Compound  Space group  Case  Theory  Remark  Result  measured
monoclinic copper difluoride  P2_1/c, No. 14  -  revPBE  -  calculated minimum vertical gap between the valence and conduction bands 1.03 eV  -
hexagonal magnesium diboride  -  -  rVV10  -  elastic stiffness c33 265 GPa; elastic stiffness c44 66.2 GPa; elastic stiffness c66 182 GPa  -
spinel ZnSc2S4  -  on the r2SCAN structure  G0W0 and the Wannier-Mott model, for the lowest exciton, which may be dark or indirect  with the binding by the Wannier–Mott model  calculated optical (excitonic) gap 2.02 eV  optical gap = 2.1 eV (at 300 K, by optical measurement)
BaCrO4  Pnma  -  revTPSS  from a calculation that gave no moduli  elastic stiffness c11 86.2 GPa; elastic stiffness c12 40.8 GPa; elastic stiffness c13 38.9 GPa; elastic stiffness c33 103 GPa; elastic stiffness c44 -2.5 GPa; elastic stiffness c66 15.5 GPa  -